Task: estimate the DFT (r2SCAN) result for Heusler MnCo2Si (space group Fm-3m) (-2% biaxial strain in the (111) plane).
Answer: average volume per atom 10.6 Å³ per atom
When unstrained MnCo2Si (Fm-3m) is measured, the volume is 11.09 Å³/atom (diffraction).

Task: estimate the OFR2 result for MnCo₂PtNi₄ (space group P4/mmm).
Answer: average volume per atom 11.4 Å³ per atom

Q: What does DFT-PBEsol give for SrCa₅Pt₃Li₃ (space group Cm) (under 2 GPa)?
A: The average volume per atom is 25.5 Å³ per atom.

Task: estimate the DFT-PBEsol result for CrTi₃C₂N₂ (space group P3m1).
Answer: average volume per atom 9.5 Å³ per atom

Q: What does hybrid DFT (HSE06) give for PbHgSTe (space group I4̄m2)?
A: The average volume per atom is 27.7 Å³ per atom.

Task: estimate the DFT (LDA) result for Zr₄N₃ (space group R3m) ((0001) biaxial strain, ε = -1.6%).
Answer: average volume per atom 12.9 Å³ per atom

Task: estimate the HSEsol result for LaNiO₂ (space group P4/mmm) (under 10 GPa).
Answer: average volume per atom 12.1 Å³ per atom

Task: estimate the DFT-PBEsol result for Cu₂ZnGeTe₃Se (space group Amm2) (Cm ordered phase, 42% dissimilar pairs).
Answer: average volume per atom 25.3 Å³ per atom